Within r²SCAN+U+rVV10, MnTi2S6 (P-3m1) (remark: without LO-TO splitting) is found to have a top zone-centre optical mode of 409 cm⁻¹.
Ba3NbP3O (Pnma) was studied in r²SCAN+rVV10 (remark: without LO-TO splitting), where its top zone-centre optical mode equals 656 cm⁻¹.
YPSe2S2 (P-1) was studied in r²SCAN+rVV10 (remark: without LO-TO splitting), where its top zone-centre optical mode equals 594 cm⁻¹.
Within r²SCAN+rVV10, Hg3Te2Br2 (I213) (remark: without LO-TO splitting) is found to have a top zone-centre optical mode of 181 cm⁻¹.
Within PBEsol+U, Fe5O7 (Cm) (remark: without LO-TO splitting) is found to have a top zone-centre optical mode of 633 cm⁻¹.
Within r²SCAN+rVV10, GaAsSeS3 (P1) (remark: without LO-TO splitting) is found to have a top zone-centre optical mode of 401 cm⁻¹.
Within r2SCAN, huntite-type TbAl3(BO3)4 (remark: without LO-TO splitting) is found to have a top zone-centre optical mode of 1353 cm⁻¹.
ordered Ta0.5Nb1.5P3O12 (R3) was studied in r2SCAN (remark: has imaginary modes; without LO-TO splitting), where its top zone-centre optical mode equals 1197 cm⁻¹.
Within r²SCAN+U, Cu2CoF6 (C2/m) (remark: without LO-TO splitting) is found to have a top zone-centre optical mode of 620 cm⁻¹.
Within r²SCAN+rVV10, olivine-type Mg2SnSe4 (remark: without LO-TO splitting) is found to have a top zone-centre optical mode of 309 cm⁻¹.
AgIrAsO6 (P-31c) was studied in r2SCAN (remark: without LO-TO splitting), where its top zone-centre optical mode equals 690 cm⁻¹.
CaSi(BO3)2 (R-3) was studied in r2SCAN (remark: without LO-TO splitting), where its top zone-centre optical mode equals 1266 cm⁻¹.
CaBi2MnO6 (R3) was studied in r²SCAN+U (remark: without LO-TO splitting), where its top zone-centre optical mode equals 660 cm⁻¹.
Within r²SCAN+rVV10, ZnGeF4 (P-1) (remark: without LO-TO splitting) is found to have a top zone-centre optical mode of 549 cm⁻¹.
Within r2SCAN, K3V(O2)4 (I-42m) (remark: without LO-TO splitting) is found to have a top zone-centre optical mode of 965 cm⁻¹. In experiments on it, the highest zone-centre phonon is 888 cm⁻¹ (powder, room-temperature Raman).
Within r²SCAN+rVV10, Hg2SiTe4 (I-4) (remark: without LO-TO splitting) is found to have a top zone-centre optical mode of 366 cm⁻¹.
Within r²SCAN+rVV10, ordered Mg0.25Hg0.75Te (Pmn21) (remark: without LO-TO splitting) is found to have a top zone-centre optical mode of 252 cm⁻¹.
Within r2SCAN, antiperovskite Ca3SbN (remark: without LO-TO splitting) is found to have a top zone-centre optical mode of 322 cm⁻¹.
BaCu(CO3)2 (P-1) was studied in r2SCAN (remark: has imaginary modes; without LO-TO splitting), where its top zone-centre optical mode equals 1543 cm⁻¹.
YSc2In3Se6 (C2/m) was studied in r²SCAN+rVV10 (remark: without LO-TO splitting), where its top zone-centre optical mode equals 254 cm⁻¹.
InGeSe3 (P-31m) was studied in r²SCAN+rVV10 (remark: without LO-TO splitting), where its top zone-centre optical mode equals 324 cm⁻¹.
Within r2SCAN, rutile SnO2 (P42/mnm) (remark: without LO-TO splitting) is found to have a top zone-centre optical mode of 764 cm⁻¹. In experiments on it, the highest zone-centre phonon is 779.2 cm⁻¹ (rutile, powder, Raman).
Within r2SCAN, Hf3GeO8 (I-42m) (remark: without LO-TO splitting) is found to have a top zone-centre optical mode of 771 cm⁻¹.
CaYAlO4 (I4mm) was studied in r2SCAN (remark: without LO-TO splitting), where its top zone-centre optical mode equals 810 cm⁻¹.